Experimentally, Mo2N (I41/amd) has a formation enthalpy of -81.9 kJ/mol (at 298 K, by combustion calorimetry).
Q: What does AM05 give for Mo2N in I41/amd?
A: The ΔEf is -0.36 eV per atom.

In the lab, TmTe (Fm-3m) shows a zone-centre TO phonon of 115 cm⁻¹ (IR reflectivity).
Task: estimate the DFT-LDA result for rock salt TmTe in Fm-3m (valence configuration includes 4f) (remark: without LO-TO splitting).
Answer: highest phonon wavenumber at q = 0 (without LO–TO splitting) 139 cm⁻¹

Experiment gives GaS (P63/mmc) a Debye temperature of 215 K (hexagonal).
Task: estimate the r2SCAN+rVV10 result for hexagonal GaS.
Answer: longitudinal sound speed cl 4.13 km s⁻¹, shear sound velocity 2.41 km s⁻¹ and Debye temperature (ΘD) 259 K

Q: What does r2SCAN+U give for orthorhombic Mn2SiO4 in Pnma?
A: The elastic constant C33 is 254 GPa, the elastic constant C44 is 53.1 GPa and the elastic constant C66 is 43.0 GPa.

Experiment gives MgAl2O4 (Fd-3m) a formation enthalpy of -2300.3 kJ/mol (spinel, 298 K, internally consistent dataset, optimised value).
Q: What does SCAN give for MgAl2O4 spinel in Fd-3m?
A: The ΔEf is -3.31 eV per atom.

Task: estimate the r2SCAN+D3 result for TiOCl in Pmmn.
Answer: elastic constant C33 33.7 GPa, elastic constant C44 13.3 GPa and elastic constant C66 50.6 GPa

In the lab, Zn2PN3 (Cmc21) shows a band gap of 4.2 eV (powder, N K-edge X-ray emission and absorption spectroscopy).
Q: What does r2SCAN with independent particles and HSE06's gap, where absorption reaches 1 per μm give for Zn2PN3 in Cmc21 (on the r2SCAN structure) (remark: by direct transitions alone, 0.88 eV above the indirect gap)?
A: The calculated optical energy gap is 5.05 eV.

Q: What does revPBE+D3 give for FeI2 in P-3m1 (remark: D3 may have made this false; in its own antiferromagnetic order)?
A: The total magnetic moment per atom is 0.00 μB per atom.

Task: estimate the LAK result for YAB (YAl3(BO3)4) in R32.
Answer: ΔEf -3.06 eV per atom

Measurements on CsInCl3 (I4/m) find an optical gap of 3.0 eV (charge-ordered distorted double perovskite, 300 K, optical absorbance).
Q: What does CAM-B3LYP give for CsInCl3 in I4/m (on the r2SCAN+rVV10 structure)?
A: The calculated band-gap energy is 5.20 eV.

Q: What does HSEsol give for monoclinic Rb3Nb2AsSe11 in Cc?
A: The a-axis lattice constant is 14.995 Å, the unit-cell parameter b is 13.402 Å, the lattice constant c is 9.959 Å and the lattice angle β is 98.95 degrees.

As measured, BaSn5 (P6/mmm) has a = 5.37, c = 7.097 Å (hexagonal, single crystal, 300 K, single-crystal X-ray diffraction).
Task: estimate the revPBE result for hexagonal BaSn5 in P6/mmm.
Answer: a-axis lattice constant 5.482 Å and lattice constant c 7.303 Å

Task: estimate the BEEF-vdW result for monoclinic K3GdF6 in P2_1/c.
Answer: calculated band-gap energy 4.67 eV

When TeO2 (P41212) is measured, the volume is 14.70 Å³/atom (diffraction).
Task: estimate the GGA-PBEsol result for α-TeO2 in P4_12_12.
Answer: V/N 14.5 Å³ per atom

Task: estimate the BLYP result for orthorhombic LuNi in Pnma.
Answer: a-axis lattice constant 7.021 Å, unit-cell parameter b 4.127 Å and lattice constant c 5.390 Å

When NiSi (Pnma) is measured, the bulk modulus is 165 GPa (powder, 300 K, synchrotron X-ray diffraction in a diamond anvil cell).
Task: estimate the HSEsol result for MnP-type NiSi in Pnma.
Answer: bulk modulus B0 197 GPa